DFT results

Within DFT-HSE06, tetragonal NaTbO2 in I4_1/amd, tetragonal (-0.5% biaxial strain in the (001) plane) is found to have a net magnetic moment of 1.50 μB/atom.

Within DFT-r2SCAN, tetragonal Pb2VO4 in I4/mmm, tetragonal is found to have a net magnetic moment of 0.14 μB/atom.

monoclinic VSnPtSe6 in Cm, monoclinic was studied in DFT-r2SCAN, where its net magnetic moment equals 0.15 μB/atom.

tetragonal Y4MnFeZn2C2 in I4/mmm, tetragonal was studied in DFT (LDA), where its net magnetic moment equals 0.00 μB/atom.

monoclinic CuCl3 in C2/m, monoclinic (-3.6% uniaxial strain along [001]) was studied in EV93, where its net magnetic moment equals 0.00 μB/atom.

In the lab, unstrained Mn2CoAl (F-43m) shows a saturation moment per atom of 0.4875 μB (polycrystal, 5 K, SQUID). Within r2SCAN+rVV10, cubic Mn2CoAl in F-43m, cubic (+1.5% shear strain between [110] and [001]) (remark: doubtful: the run may have ended in a false, metastable or unconverged electronic or spin state) is found to have a net magnetic moment of 2.00 μB/atom.

Within SCAN+rVV10, stannite-type Cu2CoGeSe4 is found to have a net magnetic moment of 0.00 μB/atom.

Within AM05, monoclinic Cu3NCl2I in Pm, monoclinic is found to have a net magnetic moment of 0.11 μB/atom.

Within r2SCAN+rVV10, tetragonal NbCrC2 in P4/mmm, tetragonal is found to have a net magnetic moment of 0.62 μB/atom.

Within DFT-PBEsol, orthorhombic Hf2Co3Al in Cmmm, orthorhombic is found to have a net magnetic moment of 0.27 μB/atom.

Within DFT-PBEsol, hexagonal iron diboride in P6/mmm, hexagonal (on the lattice of MoB2) is found to have a net magnetic moment of 0.94 μB/atom.

Fe2CrCSn in P4/mmm (-1.5% uniaxial strain along [001]) was studied in mBEEF, where its net magnetic moment equals 1.24 μB/atom.

trigonal TiW2Mo2C5 in P3m1, trigonal was studied in DFT-HSE06, where its net magnetic moment equals 0.05 μB/atom.

Within optB88-vdW, D019 WCo3 in P63/mmc (-3% biaxial strain in the (10-10) plane) is found to have a net magnetic moment of 0.18 μB/atom.

tetragonal MnNi in P4/mmm, tetragonal (on the lattice of MnCu) was studied in r2SCAN+rVV10, where its net magnetic moment equals 0.00 μB/atom.

In experiments on CrCl3 (rhombohedral low-temperature phase, R-3), the saturation moment per atom is 0.75 μB (in a saturating field, 2 K, magnetization). CrCl3 in R-3c was studied in LDA+U+SOC, where its net magnetic moment equals 0.00 μB/atom.